Computed values

We ran HSE06 on neutral O in an interstitial position in B1 PbS (32-atom supercell) and found that its computed largest spacing between adjacent energy levels near the Fermi level is 0.648 eV and its computed HOMO-LUMO gap is 0.648 eV. As measured, undoped PbS (cubic, Fm-3m) has a band gap of 0.41 eV (298 K).
When BaSr2Ti3O9 in P-3m1 is calculated with HSEsol, the computed largest spacing between adjacent energy levels near the Fermi level is 3.132 eV and the computed HOMO-LUMO gap is 3.132 eV.
We ran HSE06@PBE on a neutral Se vacancy (site 2 of 3) in Sb4SSe3I4 in Pm (24-atom supercell) and found that its computed largest spacing between adjacent energy levels near the Fermi level is 1.812 eV and its computed HOMO-LUMO gap is 1.812 eV.
When Sn-site Ge in SnSe2O6 in Pa-3 (on 1 of 4 sublattice sites) is calculated with PBE0@PBE, the computed largest spacing between adjacent energy levels near the Fermi level is 5.512 eV and the computed HOMO-LUMO gap is 5.512 eV.
When Sb-site Sn in Al3As2Sb in P3m1 (on 1 of 4 sublattice sites) is calculated with r²SCANh (remark: doubtful), the computed largest spacing between adjacent energy levels near the Fermi level is 0.588 eV, the total magnetization of the cell is 0.000 μ_B and the largest local magnetic moment (spin contribution) is 0.000 μ_B.
When B substituting for Be in BeBr2 in Ibam (25% B) is calculated with PBE (remark: doubtful: the cells may differ in a second way, such as a distortion that only some of them made, so their differences needn't come from the stated change), the computed largest spacing between adjacent energy levels near the Fermi level is 2.358 eV and the computed HOMO-LUMO gap is 0.444 eV.
We ran PBEsol on Zn6S2SeTe3 in P3m1 and found that its computed largest spacing between adjacent energy levels near the Fermi level is 0.320 eV and its computed HOMO-LUMO gap is 0.320 eV.
We ran LDA on a neutral S vacancy (site 1 of 4) in Ga2SeS in P3m1 (48-atom supercell) and found that its computed largest spacing between adjacent energy levels near the Fermi level is 0.433 eV and its computed HOMO-LUMO gap is 0.433 eV.
We ran PBE on spinel CdIn2O4 in Fd-3m and found that its computed largest spacing between adjacent energy levels near the Fermi level is 0.889 eV and its computed HOMO-LUMO gap is 0.889 eV.
We ran mBJ on ScAlO3 in R3c and found that its computed largest spacing between adjacent energy levels near the Fermi level is 5.853 eV and its computed HOMO-LUMO gap is 5.853 eV.
When AlBN2 in Cm ((001) biaxial strain ε∥ = -0.5%, ordered-cell indexing) is calculated with PBE, the computed largest spacing between adjacent energy levels near the Fermi level is 2.152 eV and the computed HOMO-LUMO gap is 2.152 eV.
We ran PBEsol on a neutral Ca self-interstitial in LiCaSb in P4/nmm ((001) biaxial strain ε = +1% (indexed on the ordered crystal's axes), 24 atoms per cell) (remark: doubtful: the moment doesn't fit the electron count, so bands are partly filled on this k-mesh) and found that its computed largest spacing between adjacent energy levels near the Fermi level is 0.590 eV and its computed HOMO-LUMO gap is 0.000 eV.
We ran HSE06@PBE on WO3 in P-421m and found that its computed largest spacing between adjacent energy levels near the Fermi level is 2.775 eV and its computed HOMO-LUMO gap is 2.775 eV. In experiments on WO3 (monoclinic, P21/c), the band gap is 2.8 eV.
We ran r2SCAN on Na-site Cd in NaSi2N3 in Cmc2_1 (x_Cd = 16.7%) and found that its computed largest spacing between adjacent energy levels near the Fermi level is 2.716 eV and its computed HOMO-LUMO gap is 0.044 eV.
We ran HSE06@PBE on Si-site Sb in SiO2 in Pna2_1 (x_Sb = 25%) and found that its computed largest spacing between adjacent energy levels near the Fermi level is 3.312 eV, its computed HOMO-LUMO gap is 1.598 eV, its total magnetization of the cell is 1 μ_B and its largest local magnetic moment (spin contribution) is 0.196 μ_B. When undoped SiO2 (phase not stated) is measured, the band gap is 9.0 eV (indirect).
When Ga substituting for Pb in 2H-PbI2 in P-3m1 (under -0.75% of biaxial strain in the (0001) plane, 1 in 9) is calculated with HSE06@PBE, the computed largest spacing between adjacent energy levels near the Fermi level is 1.452 eV, the computed HOMO-LUMO gap is 0.562 eV, the total magnetization of the cell is 1 μ_B and the largest local magnetic moment (spin contribution) is 0.235 μ_B. Experiment gives undoped PbI2 (hexagonal, P-3m1) a band gap of 2.3 eV (300 K, direct).
When GaAlAsSb in R3m is calculated with HSE06@PBE, the computed largest spacing between adjacent energy levels near the Fermi level is 1.019 eV and the computed HOMO-LUMO gap is 1.019 eV.
When GeSiO4 in I-4 is calculated with LDA, the computed largest spacing between adjacent energy levels near the Fermi level is 4.496 eV and the computed HOMO-LUMO gap is 4.496 eV.
When Li-site Ni (site 2 of 3) in Li6O2ClBr in P4/mmm (on 1 of 18 sublattice sites) is calculated with r²SCAN+rVV10, the computed largest spacing between adjacent energy levels near the Fermi level is 1.199 eV and the computed HOMO-LUMO gap is 1.040 eV.
We ran optB86b-vdW on MgNb2O6 in P-42_1m and found that its computed largest spacing between adjacent energy levels near the Fermi level is 2.596 eV and its computed HOMO-LUMO gap is 2.596 eV. Experimentally, MgNb2O6 (Pbcn) has an optical gap of 4.2 eV (single crystal, 15 K, optical absorption edge).
When Cu3AgBr4 in P-42m ((001) biaxial strain ε∥ = -2%, ordered-cell indexing) is calculated with PBE, the computed largest spacing between adjacent energy levels near the Fermi level is 0.405 eV and the computed HOMO-LUMO gap is 0.405 eV.
When neutral Sn on the Ti site in Pb2SnTiO6 in P4mm (40-atom supercell) is calculated with PBEsol, the computed largest spacing between adjacent energy levels near the Fermi level is 2.487 eV and the computed HOMO-LUMO gap is 2.487 eV.
We ran PBEsol on Cs4F2ICl in P4/m and found that its computed largest spacing between adjacent energy levels near the Fermi level is 3.179 eV and its computed HOMO-LUMO gap is 3.179 eV.
When a neutral Mg vacancy (10-fold site) in Mg6As2BiSb in Fmm2 (30-atom cell) is calculated with PBE+D3(BJ), the computed largest spacing between adjacent energy levels near the Fermi level is 0.308 eV and the computed HOMO-LUMO gap is 0.308 eV.